{"formula": "ordered InP0.5As0.5", "sg": "Cm", "case": "magnesium at the indium position (site 1 of 8), on 1 of 16 sublattice sites", "xc": "DFT (r2SCAN)", "lattice constant a [angstrom]": 14.09, "cell length b [angstrom]": 4.206, "unit-cell edge length c [angstrom]": 14.77, "mean dopant–neighbour distance over the 4 closest atoms [angstrom]": 2.580, "ΔV_atom/V_atom [%]": -0.435}
{"formula": "Nb4Mo3Fe", "sg": "Pmmm", "xc": "DFT (PBEsol)", "lattice constant a [angstrom]": 3.166, "cell length b [angstrom]": 4.465, "unit-cell edge length c [angstrom]": 8.900}
{"formula": "MnAgIn2Se4", "sg": "I-42m", "case": "phosphorus at the selenium position, on 1 of 16 sublattice sites", "xc": "DFT (r2SCAN)", "lattice constant a [angstrom]": 6.162, "unit-cell edge length c [angstrom]": 11.78, "mean dopant–neighbour distance over the 4 closest atoms [angstrom]": 2.468, "ΔV_atom/V_atom [%]": -1.764}
{"formula": "In3Ga3S2Se4", "sg": "P3m1", "case": "Cl substituting for Se (site 1 of 4), 1 in 12", "xc": "r2SCAN+D3(BJ)", "lattice constant a [angstrom]": 3.815, "unit-cell edge length c [angstrom]": 24.55, "mean dopant–neighbour distance over the 3 closest atoms [angstrom]": 2.686, "ΔV_atom/V_atom [%]": -0.382}
{"formula": "Li2WO4-IV", "sg": "C2/c", "xc": "hybrid DFT (HSE06)", "lattice constant a [angstrom]": 9.799, "cell length b [angstrom]": 5.916, "unit-cell edge length c [angstrom]": 5.003, "mass per unit volume [g/cc]": 5.995, "mean nearest-neighbor separation [angstrom]": 1.866, "∠(a, c) of the conventional cell [degrees]": 91.43, "experimental value": "a = 9.753, b = 5.954, c = 4.994 Å (diffraction structure determination, on the paper's own axes)"}
{"formula": "Ga6P5Sb", "sg": "P3m1", "xc": "DFT (r2SCAN)", "lattice constant a [angstrom]": 3.922, "unit-cell edge length c [angstrom]": 19.44}
{"formula": "Ti2TaNbC4", "sg": "Pmmm", "case": "P substituting for C (next to 2 Ta and 4 Ti), 1 in 16", "xc": "DFT (r2SCAN)", "lattice constant a [angstrom]": 3.141, "cell length b [angstrom]": 4.458, "unit-cell edge length c [angstrom]": 6.285, "mean dopant–neighbour distance over the 6 closest atoms [angstrom]": 2.363, "ΔV_atom/V_atom [%]": 2.869}
{"formula": "calcium triphosphide (CaP3)", "case": "(110)-oriented film, film thickness ~11 Å", "xc": "DFT (PBEsol)", "lattice constant a [angstrom]": 5.441, "cell length b [angstrom]": 5.582, "mean nearest-neighbor separation [angstrom]": 2.351, "vertical distance between the top and bottom atoms [angstrom]": 9.357}
{"formula": "Zn2HfO4", "sg": "C2/m", "case": "gallium at the zinc position, on 1 of 10 sublattice sites", "xc": "DFT (r2SCAN)", "lattice constant a [angstrom]": 11.14, "cell length b [angstrom]": 3.250, "unit-cell edge length c [angstrom]": 5.213, "mean dopant–neighbour distance over the 4 closest atoms [angstrom]": 1.884, "ΔV_atom/V_atom [%]": 1.093}
{"formula": "Ge2Si", "sg": "Cm", "xc": "DFT (r2SCAN)", "lattice constant a [angstrom]": 20.44, "cell length b [angstrom]": 3.936, "unit-cell edge length c [angstrom]": 6.500, "∠(a, c) of the conventional cell [degrees]": 90.01}
{"formula": "magnesium orthosilicate (Mg2SiO4)", "sg": "Fd-3m", "case": "platinum at the magnesium position, on 1 of 16 sublattice sites", "xc": "hybrid DFT (HSE06)", "lattice constant a [angstrom]": 8.102, "mean dopant–neighbour distance over the 6 closest atoms [angstrom]": 2.208, "ΔV_atom/V_atom [%]": 1.556}
{"formula": "HgZn2Se3", "sg": "Cc", "case": "Cd substituting for Hg, 1 in 6", "xc": "DFT (r2SCAN)", "lattice constant a [angstrom]": 7.128, "cell length b [angstrom]": 12.40, "unit-cell edge length c [angstrom]": 7.107, "mean dopant–neighbour distance over the 4 closest atoms [angstrom]": 2.644, "ΔV_atom/V_atom [%]": -0.094}
{"formula": "Cu2ZnSiS3Se", "sg": "Cm", "case": "silver at the copper position, on 1 of 8 sublattice sites", "xc": "DFT (r2SCAN)", "lattice constant a [angstrom]": 7.549, "cell length b [angstrom]": 7.468, "unit-cell edge length c [angstrom]": 6.560, "mean dopant–neighbour distance over the 4 closest atoms [angstrom]": 2.505, "ΔV_atom/V_atom [%]": 1.823}
{"formula": "UPt5", "sg": "F-43m", "xc": "DFT (PBEsol)", "lattice constant a [angstrom]": 7.388, "experimental value": "a = 7.421 Å (AuBe5 type)"}
{"formula": "Mg2Sc3GaO8", "sg": "Cm", "xc": "DFT (r2SCAN)", "lattice constant a [angstrom]": 17.04, "cell length b [angstrom]": 3.336, "unit-cell edge length c [angstrom]": 5.781}
{"formula": "Sn2Ge3C", "sg": "Cm", "case": "gallium at the germanium position (next to 1 Ge and 3 Sn), on 1 of 18 sublattice sites", "xc": "DFT (r2SCAN)", "lattice constant a [angstrom]": 13.14, "cell length b [angstrom]": 3.904, "unit-cell edge length c [angstrom]": 5.687, "mean dopant–neighbour distance over the 4 closest atoms [angstrom]": 2.557, "ΔV_atom/V_atom [%]": -0.168}